Computed values

crystal	space group	system	measured	method	remark	V/N [Å^3/atom]
InGa4AlN6	P3	-1% uniaxial strain parallel to [0001]	-	PET-OMAD-S (machine-learned potential)	-	11.8
ordered In0.25Al0.75S	P63mc	-	-	r2SCAN+D3(BJ)	-	22.7
Mn2FePb	P4/mmm	-	-	GGA-PBEsol	doubtful	14.6
In2Cu3SnSb3	Cm	-1.5% uniaxial strain parallel to [010]	-	r²SCAN	-	22.4
AuNiSn4	I-4m2	-	-	BEEF-vdW	-	24.0
V3Mn2ReCo3Pt3	P-1	biaxially strained by +0.75% in the (100) plane	-	r²SCAN	doubtful	13.6
C3H9ISn	P21/m	pressurized to 1.5 GPa	-	r2SCAN+D3(BJ)	-	11.6
magnesium antimonate (MgSb2O6)	P-31m	-	MgSb2O6 (P42/mnm): volume = 10.97 Å³/atom (diffraction)	SevenNet-l3i5 (machine-learned potential)	-	12.2
In3S4	Fd-3m	-	volume = 22.02 Å³/atom (diffraction)	GGA-PBEsol	-	23.8
Fe4Co3Pt	I4/mmm	-	-	GGA-PBEsol	-	11.6
GeBi2Te4	R-3m	-	volume = 29.61 Å³/atom (diffraction)	r2SCAN+rVV10	-	32.6
HfTiCoSi2	I-4m2	-	-	GGA-PBEsol	-	15.5
B2 magnesium oxide	-	pressurized to 8 GPa	MgO (Fm-3m) at ambient pressure: volume = 9.33 Å³/atom (298 K, diffraction)	optB88-vdW	-	9.0
lutetium oxyiodide (LuOI)	P4/nmm	-	volume = 22.80 Å³/atom (293 K, diffraction)	r2SCAN+D3(BJ)	-	22.6
Li4TiS4	I-42m	-	-	GGA-PBEsol	-	19.9
Zn2In2S2Se3	P-3m1	-	-	HSE06+D3(BJ)	-	22.5
Y4CNS2	P2/m	+0.8% biaxial strain in the (001) plane	-	r²SCAN	-	18.5
rubidium fluoride (RbF)	R3m	-	RbF (Fm-3m): volume = 22.43 Å³/atom (diffraction)	GGA-PBEsol	-	22.0
TiSnTaS6	P3m1	+0.5% uniaxial strain along [11-20]	-	HSE06+D3(BJ)	-	19.3
ordered W0.75Mo0.25SeTe	Pm	biaxially strained by +1.5% in the (001) plane	-	r2SCAN+D3(BJ)	-	24.4
ordered Hg0.25Cd0.75S0.875Se0.125	P3m1	-	-	SevenNet-0 (machine-learned potential)	-	27.0
BaPb2Hf3O9	Cmmm	-	-	HSE	-	14.1
B1 cadmium oxide	-	-	volume = 12.94 Å³/atom (diffraction)	GGA-PBEsol	-	13.0
Ni3PdSn3	Cm	-	-	HSE12s	-	16.3